DFT results

formula & symmetry & functional & remark & result & experiment \\
\hline
rhombohedral Ni3 O6 Te1 & R3 & r2SCAN meta-GGA & - & magnetic moment 0.20 μB per atom & - \\
NaCl-type LiI & - & HSEsol & - & volume 26.0 Å³ per atom & volume 27.00 Å³/atom (diffraction) \\
monoclinic In1 Nb1 O6 Sr2 & P21/c & DFT (PBE) & of the electrons alone, at long wavelengths & refractive index 2.18; birefringence 0.0103 & - \\
rock-salt LiH & - & revPBE+D3 & - & electronic permittivity 4.55 & electronic permittivity 3.6 (table mostly at 300 K) \\